PBE gives B2 AuZn in Pm-3m a mass density of 13.53 g cm⁻³, a mean distance to the closest neighbouring atom of 2.755 Å, an a of 3.182 Å and a mean bond length between the Au site and its 8 nearest neighbours of 2.755 Å. In the lab, it shows a = 3.152 Å (CsCl type (B2)).
GFN1-xTB (tight binding) gives 3R-MoS2 in R3m ((0001) in-plane biaxial strain of +1.5%) (remark: doubtful: it relaxed to a cell whose proportions differ from the given one's by over 8%; without LO-TO splitting) a highest optical phonon frequency at Γ of 394 1/cm. When unstrained MoS2 (P63/mmc) is measured, the highest zone-centre phonon is 470 cm⁻¹ (300 K, infrared reflectivity).
PET-MAD-S 1.6 (machine-learned potential) gives ordered Si2.5Ge0.5N4 in Pm (uniaxially strained by +3% along [100]) an E(ε) − E(0) of 8.156 meV atom⁻¹ and a uniaxial stress σ (positive in tension) of 8.430 GPa.
LDA predicts that MgMn in Pm-3m (remark: not the ground state) has a largest local spin magnetic moment μ_spin of 3.014 Bohr magnetons.
PBEsol predicts that CoMgO2 in Pmn2_1 (remark: not the ground state) has a polycrystalline shear modulus in the Voigt-Reuss-Hill approximation of 28.15 GPa, a polycrystalline Young's modulus (Hill) of 78.44 GPa, a highest zone-center phonon frequency of the computed cell of 575.6 1/cm and a largest local spin magnetic moment μ_spin of 2.318 Bohr magnetons.
PBEsol gives HfZrTi2Ge4Si4 in C2 (-1.2% uniaxial strain along [100]) a longest Hf–neighbour distance in the first coordination sphere of 2.891 Å and a mean transverse strain ε_trans of 0.242 %.
PBEsol predicts that Co2P in Fm-3m has a min. optical phonon freq. at Γ (imag. as negative) of 309.2 1/cm.
GLLB-SC gives SnSSe in Cm ((100) in-plane biaxial strain of -2.4%) a theoretical band gap of 1.23 eV. Measurements on SnSSe (alloy, P-3m1) find a band gap of 1.59 eV (nanostructure, diffuse reflectance).
PBE predicts that CuHgSTe in P-4m2 has a mass density of 6.819 g cm⁻³, a mean distance to the closest neighbouring atom of 2.471 Å, an a of 4.042 Å, a unit-cell parameter c of 12.63 Å and a mean bond length between the Cu site and its 4 nearest neighbours of 2.442 Å.
PBE+D3(BJ) predicts that GaAlNBi in Pmm2 (remark: doubtful) has an average band velocity magnitude at EF of 7.222 10⁵ m/s.
TPSS gives GeScSbSe4 in I-4m2 a theoretical band gap of 0.00 eV.
PBEsol gives defect chalcopyrite Al2CdS4 (at 2 GPa) (remark: without LO-TO splitting) a highest optical phonon frequency at Γ of 464 1/cm. Measurements on Al2CdS4 (I-4) at ambient pressure find a highest zone-centre phonon of 449 cm⁻¹ (single crystal, Raman scattering).
PBEsol predicts that a sheet of Sr2CuO2I2 (+1% biaxial strain in its plane) has an E_vac − EF of 6.31 eV.
PBEsol predicts that FeB-type TiSi in Pnma (at 20 GPa) has a theoretical band gap of 0.00 eV. In the lab, TiSi (Pnma) at ambient pressure shows a band gap of 0 eV (metallic, no gap).
PBEsol predicts that HfZrGeN in R3m (uniaxially strained by -1.5% along [0001]) has a volume of 15.3 A^3/atom.
HSE06 predicts that a two-dimensional crystal of WSSe (-1% equibiaxial in-plane strain) (remark: doubtful: the step to a band edge, which was taken from another method's bands, may not hold here) has a theoretical band gap of 2.38 eV.
LDA gives hexagonal GeSb4Te7 in P-3m1 (+2.4% biaxial strain in the (0001) plane, other dimensions held) a theoretical band gap of 0.25 eV. As measured, GeSb4Te7 (amorphous) has an optical gap of 0.5 eV (film, optical transmission).
PET-OMat-S (machine-learned potential) gives Mn2NiGaAl4 in Pmmm a polycrystalline shear modulus in the Voigt-Reuss-Hill approximation of 51.45 GPa, a polycrystalline Young's modulus (Hill) of 134.5 GPa, an isotropic Poisson ratio (VRH) of 0.307, a longitudinal sound velocity vl (polycrystalline) of 5.934 km/s, a speed of sound (shear waves, polycrystal) of 3.130 km/s and an elastic Debye temperature θD of 435.6 K.
PBE predicts that Sr3Hf3Al2C2 in P-4m2 (on the lattice of Ba3Hf3Al2C2) has an electronic density of states near the Fermi level (within about 0.2 eV) of 0.481 states/eV per atom.
r2SCAN predicts that ordered Cd0.5Zn0.5Hf2O5 in Amm2 (with the lattice vectors of CdZnGe4O10) has a hole effective mass (harmonic mean over directions) of 1.394 mₑ.
WC gives SnRbF3 in Pm-3m a me* of 0.37 mₑ.
PET-OMAD-S (machine-learned potential) gives ordered AlP0.25As0.5Sb0.25 in I-42m an elastic constant C44 of 47.74 GPa, an isotropic Poisson ratio (VRH) of 0.268, an empirically estimated Vickers hardness of 5.443 GPa, a longitudinal sound velocity vl (polycrystalline) of 5.615 km/s, a speed of sound (shear waves, polycrystal) of 3.160 km/s and an elastic Debye temperature θD of 364.9 K.
MACE-MPA-0 (machine-learned potential) gives NiRu2 in P4/nmm a bulk modulus K of 273 GPa.
LAK gives NbMoRu6 in P4/mmm (+1% biaxial strain in the (001) plane) an electronic density of states near the Fermi level (within about 0.2 eV) of 0.997 states/eV per atom.